Computed values

formula & symmetry & system & method & remark & result & experimental value \\
\hline
W2MoGe2Si4 & C2/m & (010) surface, 9.1 Å film & PBEsol & - & surface formation energy 2.3 J m-2 & - \\
(11-20) In2AlNP2 surface & P3m1, trigonal & film thickness 5.8 Å & LDA & - & calculated minimum vertical band gap 0.688 eV & - \\
Sb4Se3Te3 & C2/m & (010) surface, 6.2 Å film & PBE & - & mean NN distance 2.699 Å; slab thickness between the outermost nuclei 4.322 Å; shortest interatomic contact 2.475 Å & - \\
Ge3Si5 & Pm & neutral Si vacancy (site 4 of 5), 32-atom cell & PBE & - & mean outward displacement of first-shell atoms from the defect site -0.156 Å; largest displacement magnitude among host-lattice atoms 0.354 Å & - \\
GeSi5N8 & Pm & In substituting for Si (site 4 of 5), 1 in 10 & LDA & doubtful: the moment doesn't fit the electron count, so bands are partly filled on this k-mesh & calculated width of the largest electronic gap close to E_F 3.661 eV; calculated energy separation between the highest filled and lowest empty states 0.000 eV & - \\
(010) TiMo surface & Cmmm, orthorhombic & film thickness 11.7 Å & PBE & - & density of electronic states g(E) within roughly 0.2 eV on either side of the Fermi level 1.230 states/eV per atom & - \\
ZrSn2Se3S3 & - & 2D sheet & r2SCAN & doubtful & ionization potential 6.5 eV & - \\
Al5InGa2P6As2 & P1, triclinic & - & PET-OMat-S (machine-learned potential) & - & volume 22 Å³ per atom & - \\
MgZnSe2 & R3m & (11-20) surface, 12.4 Å film & HSE06@PBE & - & calculated E_gap 2.9 eV & - \\
3R-MoSSe & R3m & sheet, 2 layers & LDA & doubtful & CBM effective mass 0.54 m0 & - \\
(10-10) wurtzite GaSb surface & - & film thickness 14.9 Å & HSE06@PBE & - & electron affinity χ 3.8 eV & GaSb (F-43m): electron affinity = 4.06 eV (approximate value) \\
BN & F-43m & (110) surface, 5.1 Å film & vdW-DF-cx & - & electron affinity χ 4.0 eV & BN (cubic, F-43m): electron affinity = -0.3 eV \\
PdTe2 & P-3m1 & neutral Te-on-Pd antisite, 27-atom cell, Pd-rich & SevenNet-l3i5 (machine-learned potential) & - & defect formation enthalpy ΔH_f 2.0 eV & - \\
(010) Ta2O5 surface & Pmmn, orthorhombic & film thickness 13.0 Å & PBEsol & - & ionization potential 5.6 eV & - \\
HfPtS2Se2 & Pm, monoclinic & 2D sheet, 2L & PET-MAD-S 1.6+D3(BJ) (machine-learned potential) & - & cleaving energy 0.4 J m-2 & - \\
(100) KLaC2O6 surface & Pmn21, orthorhombic & film thickness 7.7 Å & PBEsol & - & surface formation energy 0.7 J m-2 & - \\
(11-20) α-WC surface & - & film thickness 5.8 Å & PBE & - & mean NN distance 2.100 Å; slab thickness between the outermost nuclei 4.141 Å; shortest interatomic contact 2.043 Å & - \\
(001) CrB-type CaSi surface & - & film thickness 7.7 Å & MACE-MPA-0 (machine-learned potential) & - & surface formation energy 0.8 J m-2 & - \\
GaSc2InN4 & P1, triclinic & - & PET-MAD-S 1.6+D3(BJ) (machine-learned potential) & doubtful: it relaxed to a cell whose proportions differ from the given one's by over 8% & E_form -1.2 eV/atom & - \\
MoSeTe & P-3m1, trigonal & 2D sheet, 2L & rev-vdW-DF2 & - & calculated minimum vertical band gap 1.261 eV & - \\
YB6 & Pm-3m, cubic & neutral boron vacancy (V(B)), supercell of 28 atoms, under yttrium-rich conditions & r2SCAN & - & defect formation enthalpy ΔH_f 2.4 eV & - \\
Sc3AlInN5 & P2/m, monoclinic & - & PET-MAD-S 1.6 (machine-learned potential) & - & Voigt–Reuss–Hill shear modulus 143.0 GPa; Young's modulus E in the Hill approximation 349.2 GPa; highest Γ-point phonon frequency of the simulation cell 748.9 cm⁻¹; mixing energy relative to Sc3In2N5 and Sc3Al2N5 in the R-3m structure 38.82 meV per atom; Poisson's ratio (Voigt–Reuss–Hill average) 0.221; isotropic aggregate V_P 8.719 km s⁻¹ & - \\
Ge3Sn3N8 & P-6 & - & PET-OMat-S+D3(BJ) (machine-learned potential) & - & elastic stiffness coefficient c44 47.98 GPa; highest Γ-point phonon frequency of the simulation cell 821.9 cm⁻¹ & - \\
(111) Pd surface & Fm-3m, cubic & film thickness 6.8 Å & PW91 & doubtful: it includes the strain energy of another functional's geometry & surface formation energy 1.3 J m-2 & Pd (fcc, Fm-3m): mean surface energy = 2.1 J/m² \\
(10-10) MnNbAs2 surface & P-3m1, trigonal & film thickness 6.2 Å & PBE & - & density of electronic states g(E) within roughly 0.2 eV on either side of the Fermi level 0.582 states/eV per atom; spin polarization ratio near the Fermi energy -20.81 %; largest local magnetic moment (spin contribution) 3.241 μ_B & - \\
cubic Na2WO4 & - & - & PBEsol & - & volume 13 Å³ per atom & volume = 13.59 Å³/atom (298 K, diffraction) \\
BaNi2AsP & I4mm & (100) surface, 5.9 Å film & PBEsol & - & mean NN distance 2.421 Å; slab thickness between the outermost nuclei 4.640 Å; shortest interatomic contact 2.142 Å & - \\
Hf3Se5S & P31m, trigonal & - & MACE-MPA-0+D3(BJ) (machine-learned potential) & - & wavenumber of the lowest-lying optical phonon at the Brillouin zone centre (negative if imaginary) 53.86 cm⁻¹ & - \\
CuCoTiO4 & Imma, orthorhombic & neutral oxygen vacancy (V(O)) (next to 2 Co, 1 Cu and 1 Ti), 28-atom host supercell & PBEsol & - & mean outward displacement of first-shell atoms from the defect site -0.020 Å; largest displacement magnitude among host-lattice atoms 0.252 Å & - \\
TiSi & - & (010)-oriented film, thickness ≈ 8 Å, W substituted for the outermost Ti & PBE & - & E_vac − E_F 4.3 eV & - \\
SnPtS4 & P2/m, monoclinic & neutral interstitial sulfur (S(i)), 24-atom cell, μ_i = μ_i(pure element) & rev-vdW-DF2 & doubtful: it includes the strain energy of another functional's geometry & defect formation enthalpy ΔH_f 2.1 eV & - \\
(0001) alpha-quartz SiO2 surface & P3221, trigonal & film thickness 16.3 Å & MACE-MPA-0+D3(BJ) (machine-learned potential) & - & surface formation energy 2.4 J m-2 & SiO2 (quartz, P3121): mean surface energy = 0.78 J/m² (powder) \\